First-principles data

## TaS₄ (P4/mcc, tetragonal)
PET-OMAD-S (machine-learned potential) results
bulk modulus: 64 GPa

## Au₇Pd₂ (P3̄1m, trigonal)
PET-OMat-S (machine-learned potential) results
shear modulus (Hill average): 20.95 GPa
Young's modulus (Hill average): 59.92 GPa
elastic constant C11: 174.7 GPa
elastic constant C12: 126.5 GPa
elastic constant C13: 124.7 GPa
elastic constant C33: 187.0 GPa

## Al₂ZrSi (Cmcm, orthorhombic)
rev-vdW-DF2 results
volume: 16.9 Å³ per atom

## Ga2SeS (R3m), +1% uniaxial strain along [1-100], other dimensions held
TASK results
theoretical smallest direct gap: 2.321 eV

## Nb₃Ta₃As₃Sb₂P (C2, monoclinic), at 2 GPa
PBEsol results
lowest optical phonon at the zone centre (negative if imaginary): 82.55 cm⁻¹

## AlSF (P4/nmm, tetragonal)
PBEsol results
theoretical band gap: 0.00 eV

## NaKCs₂OI₂ (Immm, orthorhombic), +1.2% biaxial strain in the (001) plane
r2SCAN results
volume: 38.8 Å³ per atom

## Mo6AlSi (Pm-3)
r2SCAN results
resistivity at 300 K: 17.4 μΩ cm

## InY₂S (R3̄m, rhombohedral)
PET-OMat-S (machine-learned potential) results
elastic constant C44: 51.00 GPa
Poisson's ratio (Hill average): 0.282
longitudinal speed of sound in a polycrystal: 4.513 km/s
transverse speed of sound in a polycrystal: 2.486 km/s
elastic Debye temperature: 281.5 K

## Au3CuAg2 (C2/m), +3% uniaxial strain along [010]
HSE06 results
volume: 16.7 Å³ per atom

## monoclinic hafnia (P2₁/c, monoclinic), at 6 GPa
r2SCAN results
theoretical smallest direct gap: 4.832 eV
expt.: HfO2 (monoclinic, P21/c) at ambient pressure: smallest direct gap = 5.61 eV (powder, 300 K, diffuse reflectance)

## LiNa₃Cs₂F₆ (C2, monoclinic)
r2SCAN results
energy of formation: -2.92 eV per atom